First-principles data

Q: What does PET-OMat-S (machine-learned potential) give for rhombohedral InGeP (R3m, #160)?
A: The mean atomic volume is 23.8 Å³ per atom.

Q: What does PBEsol give for triclinic Ge2Bi2Te5 (P1, #1)?
A: The mean atomic volume is 31.3 Å³ per atom.

Experimentally, Fe3UB2 (P6/mmm) has a volume of 11.04 Å³/atom (diffraction).
Q: What does PBEsol give for hexagonal Fe3UB2 (P6/mmm, #191)?
A: The mean atomic volume is 10.3 Å³ per atom.

Q: What does HSE06 give for rhombohedral PbZrMg2O6 (R3, #146)?
A: The mean atomic volume is 11.7 Å³ per atom.

Task: estimate the PBEsol result for Fe9Al2Si (P-3m1).
Answer: mean atomic volume 11.4 Å³ per atom

Q: What does r²SCAN give for cubic Bi4Pt3La3 (I-43d, #220) (+2% (001) biaxial strain)?
A: The mean atomic volume is 27.3 Å³ per atom.

Q: What does PBEsol give for tetragonal MoCo6Nb (P4/mmm, #123)?
A: The mean atomic volume is 11.5 Å³ per atom.

Experimentally, FeNi3 (Pm-3m) has a volume of 11.14 Å³/atom (diffraction).
Task: estimate the OFR2 result for tetragonal FeNi3 (I4/mmm, #139).
Answer: mean atomic volume 10.6 Å³ per atom